First-principles data

- CoF2 in P42/mnm: r2SCAN0 elastic tensor component C33 220 GPa, elastic tensor component C44 42.0 GPa, elastic tensor component C66 96.5 GPa
- monoclinic Ca₄GdO(BO₃)₃ in Cm, No. 8: BLYP spin magnetic moment of Gd 6.78 μ_B
- spinel HgCr₂S₄: r2SCAN+D3 (remark: D3 may have made this false) spin magnetic moment of Cr 2.78 μ_B [expt.: ordered moment 2.7 μB (for Cr, give or take 0.1, at 1.5 K, by neutron diffraction, on a powder)]
- monoclinic TaCl₅ in C2/m, No. 12: LAK heat of formation -1.71 eV/atom [expt.: formation enthalpy -859.8 kJ/mol (298 K)]
- farringtonite Mg₃(PO₄)₂: LAK unit cell dimension a 5.074 Å, unit-cell edge length b 8.191 Å, length of lattice vector c 8.834 Å, β angle 120.91 degrees [expt.: a = 5.075, b = 8.236, c = 8.831 Å (powder XRD, on the paper's own axes)]
- PbFe12O19 in P63/mmc: revPBE net spin moment 0.62 Bohr magnetons per atom [expt.: saturation moment per atom 0.625 μB (magnetoplumbite, crystal-oriented sample, extrapolated to 0 K and infinite field)]
- NdFeO3 in Pnma: PBE (remark: 4f levels left out) computed smallest valence-to-conduction band separation at the same k-point 0.63 eV [expt.: optical gap 2.06 eV (orthorhombic)]
- cubic Cs₂NaBiCl₆ in Fm3̄m, No. 225: PBEsol unit cell dimension a 10.812 Å [expt.: a = 10.843 Å (298 K, diffraction)]
- rock-salt VN in Fm-3m: SCAN (remark: in its own antiferromagnetic order) net spin moment 0.00 Bohr magnetons per atom
- hexagonal perovskite Ba₅Ta₄O₁₅: BEEF-vdW heat of formation -3.08 eV/atom
- KH in Fm-3m: PBEsol average volume per atom 22.0 Å^3/atom [expt.: volume 23.15 Å³/atom (diffraction)]
- rock-salt NaCl in Fm-3m: revPBE+D3 heat of formation -2.02 eV/atom [expt.: formation enthalpy -411 kJ/mol, or -2.13 eV/atom (298 K, thermochemical table)]
- cubic La₃Se₄ in I4̄3d, No. 220: HSE06 average volume per atom 26.6 Å^3/atom [expt.: volume 26.56 Å³/atom (diffraction)]
- monoclinic WO2 in P21/c: optB88-vdW heat of formation -2.18 eV/atom [expt.: formation enthalpy -589.5 kJ/mol, or -2.037 eV/atom (monoclinic, 298 K)]
- LuFe2O4 in R-3m: r2SCAN0 heat of formation -2.60 eV/atom
- orthorhombic Rb(H₂SeO₃)(HSeO₃) in P2₁2₁2₁, No. 19: vdW-DF3-opt2 computed band gap 4.03 eV [expt.: optical gap 4.84 eV (single crystal, 293 K, optical absorption edge)]
- hexagonal K₃SmGa₃B₁₂S₁₂I in P6₃22, No. 182: revPBE unit cell dimension a 13.205 Å, length of lattice vector c 9.462 Å [expt.: a = 12.921, c = 9.318 Å (293 K, diffraction)]
- chalcopyrite ZnSnAs2 in I-42d: HSEsol average volume per atom 24.7 Å^3/atom [expt.: volume 25.04 Å³/atom (diffraction)]
- alpha-Ag₃VO₄: r2SCAN average volume per atom 14.4 Å^3/atom [expt.: volume 14.55 Å³/atom (153 K, diffraction)]
- orthorhombic K₂CuNbS₄ in Fddd, No. 70: SCAN heat of formation -1.24 eV/atom
- stage-1 RbC₈: LAK average volume per atom 13.6 Å^3/atom
- orthorhombic perovskite NaOsO₃: BLYP B0 145 GPa [expt.: bulk modulus 152 GPa (orthorhombic perovskite, synchrotron XRD compression to 41 GPa)]
- half-Heusler HfPdSn: PBE+D3 heat of formation -0.70 eV/atom
- Ta2NiS5 in Cmcm: rev-vdW-DF2 unit cell dimension a 3.395 Å, unit-cell edge length b 12.177 Å, length of lattice vector c 15.095 Å [expt.: a = 3.415, b = 12.146, c = 15.097 Å (orthorhombic, earlier experimental structure determination, on the paper's own axes)]
- cubic TlMnCl₃: BEEF-vdW spin magnetic moment of Mn 4.37 μ_B [expt.: TlMnCl3 (phase not stated): ordered moment 4.7 μB (for Mn, 77 K)]
- chalcopyrite CuGaTe₂ in I4̄2d, No. 122: PBEsol, at 300 K with vibrations, on the crystal relaxed again in that average volume per atom 27.0 Å^3/atom
- Sn2P2S6 in Pc, on the r2SCAN structure: G0W0@HSE06 computed band gap 3.42 eV
- hexagonal NbMn₂ in P6₃/mmc, No. 194: MS2 average volume per atom 13.5 Å^3/atom
- Ti2AlC MAX phase in P63/mmc: vdW-DF2 P-wave velocity 8.21 km s⁻¹, transverse sound velocity vt 5.15 km s⁻¹, Debye characteristic temperature 691 K [expt.: longitudinal speed of sound 8500 m/s (211 MAX phase), transverse speed of sound 5.423 km/s (polycrystal, resonant ultrasound spectroscopy), Debye temperature 741 K (polycrystal, from elastic constants, resonant ultrasound spectroscopy)]
- chalcopyrite CdGeAs₂ in I4̄2d, No. 122, on the r2SCAN+rVV10 structure: PBE0 computed smallest valence-to-conduction band separation at the same k-point 1.07 eV [expt.: band gap 0.57 eV]
- CsVO3 in Pbcm, on the r2SCAN structure: HSE06 with spin-orbit coupling computed smallest valence-to-conduction band separation at the same k-point 4.74 eV
- layered perovskite Sr₂TiO₄: revTPSS unit cell dimension a 3.898 Å, length of lattice vector c 12.596 Å [expt.: a = 3.879, c = 12.593 Å (tetragonal layered perovskite, powder, from SrCO3 + TiO2, annealed 1100 C, X-ray diffraction)]